First-principles data

[r2SCAN+D3(BJ)] trigonal Ga6Al2TeSe7 [No. 156], at 2 GPa: volume = 23.9 Å³ per atom
[PET-MAD-S 1.6 (machine-learned potential)] monoclinic ZrTiGeSi3 [No. 5]: shear modulus (Hill average) = 81.22 GPa, Young's modulus (Hill average) = 196.9 GPa
[DFT-PBE] Al2PSb [R3m], +2% biaxial strain in the (0001) plane (remark: without LO-TO splitting): highest zone-center phonon frequency = 404 cm⁻¹
[DFT-PBEsol] rhombohedral ZrTaW2Mo4 [No. 166]: calculated band gap = 0.00 eV
[WC] tetragonal Sc3GaAlN5 [No. 107] (remark: doubtful: the gap is so narrow that the bands may be inverted): mean electron effective mass = 0.21 electron masses
[DFT (LDA)] monoclinic YGa3Al4N8 [No. 6]: calculated smallest direct gap = 2.693 eV
[PBE+D4] hexagonal BiSe (bismuth monoselenide) [No. 194] (remark: doubtful: it includes the strain energy of another functional's geometry): energy relative to the P-3m1 structure = 168.8 meV/atom
[PBE+U] trigonal Fe2SeO6 [No. 150]: lattice constant a = 8.402 Å, lattice constant c = 4.597 Å
[PET-OMat-S (machine-learned potential)] cubic PtNiSi [No. 216], at 10 GPa: lowest optical phonon at the zone centre (negative if imaginary) = 206.8 cm⁻¹
[DFT (LDA)] monoclinic Cd4HgS2Te3 [No. 8]: calculated band gap = 0.00 eV
[DFT-PBEsol] Cd3S2Se [C2/m]: shortest distance from Se to its first shell of neighbours = 2.677 Å, longest distance from Se to its first shell of neighbours = 2.894 Å
[PBE+D3(BJ)] tetragonal Sb2AlAs3 [No. 119]: lowest optical phonon at the zone centre (negative if imaginary) = -26.20 cm⁻¹
[DFT-PBE] TaS2 (tantalum(IV) sulfide), 2D form, +4% biaxial strain in its plane: work function = 6.00 eV
[DFT-PBEsol] double perovskite BYNO: formation energy = -3.21 eV per atom
[HSE06@PBE] monoclinic GeC3O8 [No. 5], +4.5% biaxial strain in the (001) plane, other dimensions held: calculated band gap = 6.32 eV
[PBE0@PBE] trigonal ordered Ga0.5Al0.5N [No. 156], +2.25% shear strain between [11-20] and [1-100]: calculated band gap = 4.98 eV
[PET-OMat-S (machine-learned potential)] trigonal AuScTe2 [No. 164]: volume = 26.1 Å³ per atom
[DFT-PBE] triclinic Li2Al2SiGe3O12 [No. 1], +0.8% uniaxial strain along [100]: mean electron effective mass = 0.44 electron masses
[rev-vdW-DF2] α-stannous oxide: volume = 17.9 Å³ per atom [measured: volume = 17.46 Å³/atom (diffraction)]
[DFT-r2SCAN] orthorhombic MgCdSn2O4 [No. 38]: calculated smallest direct gap = 1.035 eV
[DFT-PBE] trigonal ordered Hg0.5Zn0.5Te [No. 156]: volume = 33.2 Å³ per atom
[GFN1-xTB (tight binding)] In6N5P [P3m1]: volume = 18.8 Å³ per atom
[MACE-MPA-0 (machine-learned potential)] rock-salt silver(I) chloride [No. 225], -2% biaxial strain in the (111) plane: volume = 22.0 Å³ per atom [measured: unstrained AgCl (Fm-3m): volume = 21.33 Å³/atom (diffraction)]
[GFN1-xTB (tight binding)] trigonal NbWS3Se [No. 156], -2.4% biaxial strain in the (0001) plane: volume = 16.3 Å³ per atom
[DFT-PBEsol] orthorhombic GeZrO3 [No. 62]: calculated smallest direct gap = 2.173 eV
[DFT-r2SCAN] hexagonal ordered CdSe0.5Te0.5 [No. 187], at 4.5 GPa: density of states within about 0.2 eV of the Fermi level = 0.098 states/eV per atom
[DFT-PBEsol] orthorhombic BaCaTi2O6 [No. 44], -1% biaxial strain in the (100) plane: energy relative to the unstrained cell = 1.131 meV/atom, mean in-plane stress, positive in tension = -1.087 GPa
[Tersoff (force field)] GeSi13 [R3m], -1% uniaxial strain along [1-100]: volume = 20.1 Å³ per atom
[r2SCAN+rVV10] monoclinic BaLaPd4As4 [No. 12]: density of states within about 0.2 eV of the Fermi level = 0.369 states/eV per atom
[PET-OMat-S (machine-learned potential)] Cd4SeTe3 [Cc]: volume = 34.7 Å³ per atom
[DFT-PBEsol] monoclinic NaTlSb2Se4 [No. 12], +1% uniaxial strain along [001] (remark: without LO-TO splitting): highest zone-center phonon frequency = 176 cm⁻¹
[DFT-PBEsol] cubic CoFe [No. 227] (remark: doubtful): net magnetic moment = 1.76 μB per atom [measured: CoFe (Pm-3m): saturation moment per atom = 2.5 μB (0 K)]